Calculated properties

According to DFT-LDA, CrRbF6 (R-3, No. 148) (remark: without LO-TO splitting) has a maximum zone-center phonon frequency (no LO-TO splitting) of 683 cm-1. At the MS2 level, HfIn2Cl2Br4 (C2/m, No. 12) (remark: doubtful: it includes the strain energy of another functional's geometry) shows a heat of formation of -1.26 eV atom⁻¹. According to B1WC, delafossite silver aluminium oxide (R-3m, No. 166) (biaxial ε∥ = +0.8%, (10-10) plane) has a strain energy of 1.669 meV atom⁻¹ and an average in-plane stress (tensile positive) of 3.522 GPa. According to r²SCAN, Li3TaO4 (C2/m) (-1% biaxial strain in the (001) plane) has a total (electronic + ionic) dielectric constant of 29.2. At the GGA-PBEsol level, PdIr2Y3 (P4/mmm, No. 123) shows a polarization-averaged intraband plasma energy of 5.076 eV, a bare in-plane plasma frequency ωp,ab of 4.658 eV, a Drude ħω_p (c-axis component) of 5.823 eV, a ρ × λ (directional average) of 12.15 10⁻¹⁶ Ω m², a basal-plane resistivity scaling figure of merit (ρ0λ) of 12.61 10⁻¹⁶ Ω m² and a ρλ along the c-axis of 11.34 10⁻¹⁶ Ω m². At the PBEsol+D3(BJ) level, BaSrCa4P4 (C2/m) shows a calculated VBM–CBM gap of 1.48 eV. At the rev-vdW-DF2 level, GeSH2 (Cm, No. 8) shows a min. optical phonon freq. at Γ (imag. as negative) of 67.36 cm-1. At the GGA-PBEsol level, tricopper silicide (Cu3Si) (I4/mmm, No. 139) shows an electrical resistivity at 300 K of 5.8 μΩ-cm. In the lab, Cu3Si (phase not stated) shows a resistivity of 53 μΩ cm (film, 293 K). According to DFT-LDA, TiZrHf2S4Se4 (C2/m, No. 12) (remark: doubtful: it includes the strain energy of another functional's geometry) has an energy relative to the composition-weighted average of HfZrS2Se2 and HfTiS2Se2 in their P2/m forms of 5.463 meV atom⁻¹. According to GGA-PBEsol, ZnIr2V (P4/mmm, No. 123) (under 2 GPa pressure) has a density of states within about 0.2 eV of the Fermi energy of 0.744 states/eV per atom and an average Fermi velocity of 5.092 10⁵ m/s. According to MACE-MPA-0 (machine-learned potential), Al2InSb3 (I-4m2, No. 119) has a min. optical phonon freq. at Γ (imag. as negative) of 51.51 cm-1. According to GGA-PBEsol, AlGaB2N4 (R3m, No. 160) (biaxial ε∥ = +2%, (0001) plane) has a strain energy of 10.56 meV atom⁻¹ and an average in-plane stress (tensile positive) of 10.23 GPa. According to TM, Al2GaCu2 (P-3m1, No. 164) has a heat of formation of -0.10 eV atom⁻¹. According to DFT-LDA, W2Mo2Si5Ge3 (I4mm) (remark: doubtful: it includes the strain energy of another functional's geometry) has a heat of formation of -0.34 eV atom⁻¹. According to GGA-PBEsol, AlLiCs2F6 (P-3m1, No. 164) has an atomic volume of 16.4 Å³ per atom. At the HSE12s level, AlRuTi4C2 (P-6m2, No. 187) shows an atomic volume of 13.0 Å³ per atom. According to PET-OMat-S (machine-learned potential), TiTa3Si2 (Fmm2) (+1% biaxial strain in the (001) plane) has a min. optical phonon freq. at Γ (imag. as negative) of 100.6 cm-1. At the PET-OMat-S (machine-learned potential) level, SnCdMgS3 (P3m1, No. 156) (remark: without LO-TO splitting) shows a maximum zone-center phonon frequency (no LO-TO splitting) of 278 cm-1. At the PET-MAD-S 1.6 (machine-learned potential) level, VW2NbC4 (Cmmm) shows a bulk modulus of 307 GPa. At the r²SCAN level, Co2NbSi2 (I4/mmm) shows a heat of formation of -0.50 eV atom⁻¹. According to HSE, ZnCd2MgTe4 (Pmm2, No. 25) has a calculated VBM–CBM gap of 2.05 eV. According to r²SCAN, aluminium arsenide (AlAs) (biaxial ε∥ = +0.75%, (110) plane) has an atomic volume of 23.1 Å³ per atom. In the lab, unstrained AlAs (F-43m) shows a volume of 22.67 Å³/atom (diffraction). According to GGA-PBEsol, Ag2Y3 (Cmmm, No. 65) has a min. optical phonon freq. at Γ (imag. as negative) of 73.33 cm-1. At the HSE level, IrRhZnAl (F-43m) (-2.4% biaxial strain in the (110) plane, other dimensions held) shows a density of states within about 0.2 eV of the Fermi energy of 0.180 states/eV per atom, an average Fermi velocity of 12.41 10⁵ m/s, a strain energy of 27.65 meV atom⁻¹ and an average in-plane stress (tensile positive) of -14.84 GPa. According to SevenNet-l3i5 (machine-learned potential), GaInZr6 (Pm-3, No. 200) has a min. optical phonon freq. at Γ (imag. as negative) of 70.50 cm-1. According to HISS, Hg2Cd4S3TeSe2 (Cm, No. 8) ((001)-plane biaxial strain: -3.6%, cell clamped out of plane) has a calculated VBM–CBM gap of 1.08 eV. At the rev-vdW-DF2 level, Zn3Pt2Mg (P6/mmm, No. 191) shows an atomic volume of 16.3 Å³ per atom. According to HSE, Zn3AuPd2 (P4/mmm, No. 123) (biaxial ε∥ = +1.5%, (001) plane) has an atomic volume of 14.8 Å³ per atom. At the r²SCAN level, ZnV2N (R-3m, No. 166) (using the Ti2ZnN cell parameters) shows a phonon resistivity ρph perpendicular to c at T = 300 K of 45.68 μΩ-cm, a ρc (phonon-limited, 300 K) of 32.39 μΩ-cm, an electron-phonon coupling strength λ of 0.535 and an electron mean free path (EMFP) at 300 K of 3.271 nm. According to r²SCAN, Ti3Ta2Zr (P4/mmm, No. 123) has a density of states within about 0.2 eV of the Fermi energy of 1.545 states/eV per atom, a polarization-averaged intraband plasma energy of 4.444 eV, a bare in-plane plasma frequency ωp,ab of 4.693 eV, a Drude ħω_p (c-axis component) of 3.898 eV, a ρ × λ (directional average) of 7.886 10⁻¹⁶ Ω m² and a basal-plane resistivity scaling figure of merit (ρ0λ) of 6.968 10⁻¹⁶ Ω m². According to HISS, GaZnBa (P-6m2, No. 187) has a density of states within about 0.2 eV of the Fermi energy of 0.736 states/eV per atom, an average Fermi velocity of 4.399 10⁵ m/s, a G_VRH of 11.68 GPa, a Hill-averaged Young's modulus of 31.41 GPa, a second-order elastic constant C11 of 49.27 GPa and a second-order elastic constant C12 of 34.48 GPa. According to HSE, AlGa3SbAs3 (Pm, No. 6) (remark: doubtful: it includes the strain energy of another functional's geometry) has an energy relative to the composition-weighted average of Ga3AlAs4 and Ga3AlSb4 in their Pm forms of 17.13 meV atom⁻¹.